DFT results

Compound; Symmetry; Case; Functional; Result; experiment
SnSi7; Pm, no. 6; (001) plane strained biaxially by +1%, remaining dimensions unchanged; GFN1-xTB (tight binding); "energy relative to the unstrained cell 2.649 meV/atom; mean in-plane stress, positive in tension 1.813 GPa"; -
WTiS4; Imma, no. 74; pressure: 10 GPa; r2SCAN meta-GGA; "lattice constant a 6.423 Å; lattice constant b 6.713 Å; lattice constant c 9.246 Å; density 5.997 g/cm³; mean distance to the nearest neighbour 2.380 Å; shortest distance from S to its first shell of neighbours 2.379 Å"; -
NbRe5; Cmmm, no. 65; -; PET-OMAD-S (machine-learned potential); formation energy 0.1 eV per atom; -
Hf2Ti2NbN5; R3m, no. 160; -; PET-OMat-S (machine-learned potential); lowest optical phonon at the zone centre (negative if imaginary) 93.12 cm⁻¹; -
HfCoNiSi2; I-4m2, no. 119; +2.4% [001]/[110] shear strain; DFT (PBEsol); "mean distance to the nearest neighbour 2.344 Å; shortest distance from Si to its first shell of neighbours 2.225 Å; longest distance from Si to its first shell of neighbours 2.296 Å"; -
Y2PdInSi4; P4/mmm; -; DFT (PBEsol); "density 5.869 g/cm³; mean distance to the nearest neighbour 2.876 Å; lattice constant a 4.279 Å; lattice constant c 7.903 Å; mean distance from the Si site to its 12 nearest neighbours 2.951 Å"; -
TiNbSiGe; Pmmm; -; DFT-LDA; density of states within about 0.2 eV of the Fermi level 0.565 states/eV per atom; -
SnSi3O8; Cmmm; -; r2SCAN meta-GGA; longest distance from O to its first shell of neighbours 2.173 Å; -
2H-AlP; -; -; DFT (PBEsol); "shear modulus (Hill average) 44.06 GPa; Young's modulus (Hill average) 113.1 GPa; elastic constant C11 152.1 GPa; elastic constant C12 61.28 GPa; elastic constant C13 45.94 GPa"; -
TaNbO5; Pmm2; +1% biaxial strain in the (100) plane; DFT (PBE); "lattice constant a 3.828 Å; lattice constant b 13.20 Å; lattice constant c 3.991 Å; density 5.829 g/cm³; mean distance to the nearest neighbour 1.884 Å; shortest distance from Nb to its first shell of neighbours 1.787 Å"; -
AuAg8In2Sb; Amm2, no. 38; (001) plane strained biaxially by +1.6%, remaining dimensions unchanged; DFT (PBE); "mean distance to the nearest neighbour 2.930 Å; shortest distance from Sb to its first shell of neighbours 2.927 Å; longest distance from Sb to its first shell of neighbours 3.312 Å"; -
LuNi2B2C; I4/mmm, no. 139; (110) plane strained biaxially by +3.6%, remaining dimensions unchanged; DFT (PBEsol); "mean distance to the nearest neighbour 1.868 Å; shortest distance from C to its first shell of neighbours 1.517 Å; longest distance from C to its first shell of neighbours 1.517 Å"; -
NbIr6Ge6; P6/mmm, no. 191; -; DFT (PBEsol); "density 13.92 g/cm³; mean distance to the nearest neighbour 2.533 Å; lattice constant a 5.422 Å; lattice constant c 7.879 Å; mean distance from the Ir site to its 10 nearest neighbours 2.650 Å"; -
In2Ga2AlAs5; R3m, no. 160; uniaxial strain ∥ [11-20]: +0.5%; DFT (PBEsol); "lattice constant c 50.59 Å; density 5.125 g/cm³; mean distance to the nearest neighbour 2.487 Å; shortest distance from As to its first shell of neighbours 2.444 Å; longest distance from As to its first shell of neighbours 2.636 Å; mean transverse strain -0.135 %"; -
SnGeSeTe; Pm; -; rev-vdW-DF2; "lattice constant a 4.600 Å; lattice constant b 4.171 Å; lattice constant c 11.61 Å; density 5.934 g/cm³; mean distance to the nearest neighbour 2.734 Å; β of the conventional cell 90.57 °"; -
Hf3TiO8; I-42m; -; DFT (PBEsol); hole mass (harmonic mean over directions) 1.540 m_e; -
Cr2Ni3O8; Cmce, no. 64; -; PBE+U; "lattice constant a 5.982 Å; lattice constant b 11.47 Å; lattice constant c 8.269 Å"; -
MnTe; P63/mmc, no. 194; (0001) in-plane biaxial strain of +2%; WC; "mean Fermi velocity 3.172 10⁵ m/s; largest spin moment on one atom 3.815 μB"; MnTe (P63/mmc): ordered moment 4.62 μB (for Mn, at 2 K, by neutron diffraction, on a single crystal)
14H-SiC; -; (0001) plane strained biaxially by -3.6%, remaining dimensions unchanged; GFN1-xTB (tight binding); "energy relative to the unstrained cell 51.78 meV/atom; mean in-plane stress, positive in tension -21.96 GPa"; -
TiReS4; P-6m2, no. 187; pressure: 2 GPa; rev-vdW-DF2; "lattice constant a 3.255 Å; lattice constant c 11.48 Å; density 5.713 g/cm³; mean distance to the nearest neighbour 2.406 Å; mean distance from the Ti site to its 6 nearest neighbours 2.414 Å"; -
LaAgO2; P-6m2, no. 187; -; DFT-LDA; density of states at the Fermi level 0.096 states/eV per atom; -
B33 ZrNi; -; -; PET-OMat-S (machine-learned potential); volume 17 Å³ per atom; volume 16.65 Å³/atom (diffraction)
Cu2FeO3; Pc, no. 7; -; PBE+U; largest spin moment on one atom 4.250 μB; -
CdZn2S3; I-4m2; +2% biaxial strain in the (001) plane; PBE+D3(BJ); volume 22 Å³ per atom; -